Calculations on SrHOI (112̄0) (P6₃mc, No. 186) (10.5 Å slab) with HSE06 yield an electron affinity of 1.72 eV.

Calculations on ZrCuSn (112̄0) (P6₃mc, No. 186) (8.8 Å slab) with r2SCAN yield a density of states within about 0.2 eV of the Fermi level of 0.632 states/eV per atom.

With PBEsol, we obtain for the (101) surface of Cs2RuO2Cl4 (I4/mmm) (11.6 Å film) a surface energy of 0.06 J/m2.

Calculations on Ti incorporated on the Cr sublattice (TiCr) in CrGaAl₂ (I4/mmm, No. 139) (1 in every 8 substituted) with SOGGA11 yield a density of states within about 0.4 eV of the Fermi level of 0.468 states/eV per atom, a spin polarisation near the Fermi level of 4.10 % and a largest spin moment on one atom of 1.592 μB.

Calculations on Sr₅CaZn₆ (Cmmm, No. 65) with PET-MAD-S 1.6 (machine-learned potential) yield a lowest optical phonon at the zone centre (negative if imaginary) of 49.05 cm⁻¹.

With r2SCAN, we obtain for a neutral O vacancy in LaMn7O12 (Im-3) (40-atom cell) a density of states within about 0.4 eV of the Fermi level of 0.181 states/eV per atom, a spin polarisation near the Fermi level of 80.77 %, a net spin moment of the cell of 56 μB and a largest spin moment on one atom of 3.943 μB.

Calculations on Zn incorporated on the Ti sublattice (ZnTi) in cubic Laves phase TiCo₂ (1 in every 8 substituted) with optB86b-vdW yield a density of states within about 0.4 eV of the Fermi level of 1.409 states/eV per atom.

Calculations on the (010) surface of ZrSSe (Pnma) (7.7 Å film) with HSE06 yield a computed band gap of 1.70 eV. Experiment gives bulk ZrSSe (alloy, P-3m1) a band gap of 1.32 eV (optical absorption).

Calculations on Rb₂NaAs (112̄0) (P6₃/mmc, No. 194) (10.8 Å slab) with r2SCAN yield a computed band gap of 0.36 eV.

Calculations on a freestanding sheet of Nb₂Se₃ (P3m1, No. 156) (3L) with r²SCAN+D3(BJ) yield a cleavage energy of 0.51 J/m2.

Calculations on LiReO₃ (112̄0) (R3c, No. 161) (5.1 Å slab) with HSE06 (remark: doubtful: it includes the strain energy of another functional's geometry) yield a surface energy of 1.04 J/m2.

With HSE06, we obtain for a neutral vacant Te site (VTe) in ullmannite-type IrBiTe (vs. pure elements, 48 atoms/cell) (remark: doubtful: it includes the strain energy of another functional's geometry) a formation energy of 4.22 eV.